Calculated properties

* Ba2La2Nd2Mg3HfTa2O18 (P2_1/c): DFT-r2SCAN volume 13 Å³ per atom
* PtSiS (P2_13): r²SCANh volume 16 Å³ per atom
* DyCu4Ag (F-43m): DFT-PBEsol volume 14 Å³ per atom
* TiMoC2 (C2/m): DFT-r2SCAN volume 10 Å³ per atom
* PbCuGe2O6 (P2_1/c): r²SCAN+U volume 13 Å³ per atom
* KSbSeS (P1): r²SCAN+rVV10 volume 30 Å³ per atom
* ThNiSn (P6_3mc): DFT-r2SCAN volume 23 Å³ per atom; vs experiment: ThNiSn (F-43m): volume = 23.31 Å³/atom (diffraction)
* Ti4As3 (I-43d): DFT-PBEsol volume 16 Å³ per atom
* Cd3MnO4 (Pm-3m): r²SCAN+U volume 13 Å³ per atom
* Ba3Sc2IrO9 (P-3m1): DFT-r2SCAN volume 14 Å³ per atom
* LiAl4O5(OH)3 (R3m): DFT-r2SCAN volume 8 Å³ per atom
* K3LiGeO4 (Pbca): DFT-r2SCAN volume 16 Å³ per atom
* K2NaMoO3F3 (R3): r²SCAN+rVV10 volume 14 Å³ per atom
* NaBiTi2O2F8 (P1): r²SCANh volume 14 Å³ per atom
* MgAs2Te4 (R-3m): HSE06+D3 volume 26 Å³ per atom
* Mo2IrB6 (Cmcm): DFT-r2SCAN volume 9 Å³ per atom
* palladium dioxide (PdO2) (Pbcn): r²SCAN+rVV10 volume 10 Å³ per atom
* Zn3SnGeTe5 (R3m): r²SCAN+rVV10 volume 29 Å³ per atom
* Ga4V2O9 (P-3c1): r²SCAN+U volume 10 Å³ per atom
* Y3BiAl2O9 (P2_1/c): DFT-r2SCAN volume 14 Å³ per atom
* ordered W0.5Mo0.5O3 (P-1): r²SCAN+U volume 13 Å³ per atom
* Mg2NiZnGeSi (Pmm2): DFT-r2SCAN volume 16 Å³ per atom
* Ni2Cu3Be4Ga (P4/mmm): DFT-r2SCAN volume 10 Å³ per atom
* tungsten ditelluride (WTe2) (R3m): HSE06+D3 volume 23 Å³ per atom
* Pt3Hf4SnS16 (R-3m): r²SCAN+rVV10 volume 22 Å³ per atom
* chalcopyrite ZnGeSb2 (I-42d): r²SCAN+rVV10 volume 28 Å³ per atom
* Ce2O2Se (Pnnm): DFT-r2SCAN volume 20 Å³ per atom
* Ti2TlC (R-3m): DFT-r2SCAN volume 15 Å³ per atom
* AlSiS3 (C2/m): r²SCAN+rVV10 volume 19 Å³ per atom
* DySb2AsSe6 (P21/m): r²SCAN+rVV10 volume 26 Å³ per atom
* Cr3BO6 (Pnma): r²SCAN+U volume 9 Å³ per atom; vs experiment: volume = 9.14 Å³/atom (diffraction)
* Sc8O7 (R-3m): DFT-r2SCAN volume 12 Å³ per atom